MnZnGe in P4/nmm; PBEsol+DMFT at 600 K with a fixed double counting, paramagnetic; band gap of the paramagnetic state from DMFT 0.0 eV; largest DMFT instantaneous on-site magnetic moment (z component) 3.01 μB; largest long-lived local moment along one axis in paramagnetic DMFT 2.59 μB
PtAg8 in I4/mmm; r2SCAN; heat of formation 0.0 eV atom⁻¹
MnOs in Pmma, (0 1 1) surface; r2SCAN; surface energy γ 2.4 J/m2
Cs2WSe4 in Pnma, (1 0 0) surface; r²SCAN+rVV10; surface energy γ 0.2 J/m2
Nd3Ni2Al5 in Immm; r2SCAN; bulk elastic modulus 67 GPa
Li2CaAl2Si2 in R-3m; the RPA on formation and cohesion (on r²SCAN's orbitals); cohesive energy E_coh from ACFDT-RPA 3.16 eV atom⁻¹; RPA energy of formation ΔE_f -0.33 eV atom⁻¹
Mn3Al4 in Immm; r²SCAN+DMFT at 600 K with a fixed double counting, paramagnetic; band gap of the paramagnetic state from DMFT 0.0 eV; largest DMFT instantaneous on-site magnetic moment (z component) 2.81 μB; largest long-lived local moment along one axis in paramagnetic DMFT 2.19 μB
BaMn2O4 in P2_1/m; G0W0@HSE06; smallest direct QP gap between same-spin bands from one-shot GW on HSE06 3.75 eV; exchange splitting of the conduction band minimum from G0W0 on top of HSE06 0.00 eV; bandgap from single-shot GW on top of HSE06 3.74 eV; splitting between majority- and minority-spin valence band edges in HSE06-based G0W0 0.00 eV
LaRhPdGe2 in P4/nmm; the RPA on formation and cohesion (on r²SCAN's orbitals); RPA energy of formation ΔE_f -0.868 eV atom⁻¹
rock-salt scandium antimonide; rev-vdW-DF2; theoretical density 5.54 g/cm³; E_compound − E_competing phases -158 meV per atom; N(E_F) 0.18 per eV per atom
Hf2VC3 in Immm; r2SCAN; shear modulus 193 GPa; E 463 GPa
chalcopyrite cadmium silicon phosphide; r2SCAN; V/N 21 Å^3/atom
Rb2PbSe2 in P2_1/c; r²SCAN+rVV10; V/N 38 Å^3/atom
Fe8Co in I4/mmm; r2SCAN; V/N 12 Å^3/atom
ScMn3Rh3P4 in P-6m2; r2SCAN; heat of formation -0.9 eV atom⁻¹
joegoldsteinite (manganese thiochromite), (3 1 1) surface; r2SCAN (remark: may be polar); surface energy γ 1.0 J/m2
ordered Ta0.5Nb0.5O2 in P2_1; HSE06; theoretical minimum direct band gap 1.49 eV
Heusler ScPd2Sn in Fm-3m; r²SCAN+rVV10; net magnetic moment μ 0.0 μ_B/atom
1T-zirconium diselenide in P-3m1; r2SCAN; theoretical density 5.13 g/cm³; E_coh 5.16 eV atom⁻¹ [experimental value: density = 5.48 g/cm³ (hexagonal), cohesive energy = 5.09 eV per atom (heats of formation)]
V4Mo2O13 in P1; r²SCAN+U; theoretical density 4.25 g/cm³
Li2BiTe3 in P-1; r2SCAN; theoretical electronic band gap 0.3 eV
ZrGeO4 in I41/a; AFQMC on the volume (against r²SCAN); ΔV/V (AFQMC − DFT) -0.9 %
MgPd3P2 in C2/m; r2SCAN; net magnetic moment μ 0.0 μ_B/atom
AgBi2F12 in P-1, (1 0 0) surface; r²SCAN+rVV10; surface energy γ 0.2 J/m2
A-site-ordered perovskite GdCu3Fe4O12; r²SCAN+U; heat of formation -1.6 eV atom⁻¹
CuHgTe2 in I-42d; r2SCAN; theoretical density 7.30 g/cm³; E_compound − E_competing phases 30 meV per atom; E_coh 2.34 eV atom⁻¹; N(E_F) 0.62 per eV per atom
Cu6ZnSi in P-6m2, (30-31) surface; r2SCAN; surface energy γ 1.4 J/m2
yttrium oxytelluride in I4/mmm; r2SCAN; shear modulus 43 GPa; E 109 GPa
ZnIn2SnO6 in R3; HSE06; theoretical electronic band gap 3.0 eV
rutile niobium dioxide in P4_2/mnm; r2SCAN; V/N 12 Å^3/atom [experimental value: NbO2 (I41/a): volume = 11.72 Å³/atom (diffraction)]
Th3GeSi in Cmmm; r2SCAN; heat of formation -0.7 eV atom⁻¹
rubidium thulium double tungstate in P-3m1; HSE06 (remark: 4f moments left out); net magnetic moment μ 0.0 μ_B/atom